First-principles data

Calculations on RuIr2 [Immm] with r²SCAN yield a V/N of 14.0 Å^3/atom.
With r²SCAN, we obtain for TiHfCN [P4/mmm] a V/N of 11.0 Å^3/atom.
With HSE, we obtain for MgBeCdSe3 [Cc, #9] a V/N of 23.5 Å^3/atom.
With r²SCAN, we obtain for AlSiP3 [Pnma, #62] a V/N of 17.7 Å^3/atom. When it is measured, the volume is 17.61 Å³/atom (diffraction).
With PET-OMAD-S (machine-learned potential), we obtain for ZrAlNb2C3 [Cm, #8] a V/N of 12.7 Å^3/atom.
Calculations on ordered Hf0.5Ti0.5C [Pmmn, #59] with r²SCAN yield a V/N of 11.4 Å^3/atom.
With r²SCAN, we obtain for Zr2Ir2FeCo [C2/m] a V/N of 15.7 Å^3/atom.
With GGA-PBEsol, we obtain for Fe3Ni4Pd [Cmmm, #65] a V/N of 11.3 Å^3/atom.
Calculations on Ag3In [Fmmm, #69] with r²SCAN yield a V/N of 18.4 Å^3/atom. When Ag3In (Pm-3m) is measured, the volume is 17.79 Å³/atom (diffraction).
With MACE-MPA-0 (machine-learned potential), we obtain for RhCu8 [I4/mmm, #139] a V/N of 12.3 Å^3/atom.
With r²SCAN, we obtain for FeCo2Ni [R3m] a V/N of 11.0 Å^3/atom.
With MEAM (force field), we obtain for Fe5MnCoNi5 [Cm, #8] a V/N of 11.5 Å^3/atom.
Calculations on Ta2W2Mo [R-3m, #166] with MACE-MPA-0 (machine-learned potential) yield a V/N of 16.8 Å^3/atom.
Calculations on Ba4SbI5 [C2/m] with GGA-PBEsol yield a V/N of 48.6 Å^3/atom.
With r²SCAN, we obtain for AgRa2ReS2O4 [I4/mmm, #139] a V/N of 20.0 Å^3/atom.
With r²SCAN, we obtain for Cs2SrSn2Se4 [C2/m, #12] a V/N of 35.6 Å^3/atom.